DFT results

L12 ScPd3 by PBEsol => cell volume per atom 15.3 Å³ per atom; vs experimental value: volume = 15.79 Å³/atom (diffraction)
rhombohedral thallium yttrium selenide TlYSe2 (R-3m, #166) by optB88-vdW => calculated band gap Eg 1.29 eV
NiAs-type PtSn (P63/mmc), at 4 GPa by PBEsol => bulk modulus B 168 GPa
tetragonal lanthanum dicarbide by PET-OMat-S (machine-learned potential) => C44 7.89 GPa, Poisson's ratio (Voigt–Reuss–Hill average) 0.348
RbLuSe2 (R-3m) by PET-OMAD-S (machine-learned potential) => ΔHf -1.56 eV atom⁻¹
tetragonal TiSi3C4 (P-4m2, #115), +2% biaxial strain in the (001) plane by GFN1-xTB (tight binding) (remark: doubtful) => mh* (harmonic average over directions) 1.389 m_0
tetragonal lanthanum oxychloride (LaOCl) (P4/nmm, #129), at 3 GPa by HSE06@PBE => calculated band gap Eg 5.97 eV
hcp Cd (P63/mmc) by r2SCAN => DOS near EF (about ±0.2 eV) 0.265 states/eV per atom
epsilon-HfH2 (I4/mmm), -0.8% biaxial strain in the (001) plane by LDA => in-plane ρλ product 18.70 10⁻¹⁶ Ω m², c-axis resistivity–mean free path product 17.16 10⁻¹⁶ Ω m², E(ε) − E(0) 0.795 meV per atom, average in-plane stress (tensile positive) -1.706 GPa
tetragonal SnGeSi4 (I-4m2, #119), +3% biaxial strain in the (001) plane by TASK => calculated band gap Eg 0.32 eV
CdSnS2 (R3m), on the lattice of CdZnS2 by PBEsol (remark: without LO-TO splitting) => ω_max(Γ) 283 cm-1
B2 MgAg (Pm-3m, #221), at 15 GPa by r2SCAN => electron-phonon resistivity at 300 K 2.5 μΩ·cm; vs experimental value: MgAg (Pm-3m) at ambient pressure: resistivity = 4.873 μΩ cm
rhombohedral cesium dichloroiodide (CsICl2) (R-3m, #166) by PBEsol => cell volume per atom 34.3 Å³ per atom; vs experimental value: volume = 35.27 Å³/atom (diffraction)
trigonal lead beryllium phosphide PbBe2P2 (P-3m1, #164) by WC => DOS near EF (about ±0.2 eV) 0.180 states/eV per atom
rhombohedral calcium nitride chloride (Ca2NCl) (R-3m, #166) by PBEsol => bulk modulus B 64 GPa
trigonal SrGaGeH (P3m1, #156), +1.5% biaxial strain in the (0001) plane by HSE06@PBE => calculated band gap Eg 0.80 eV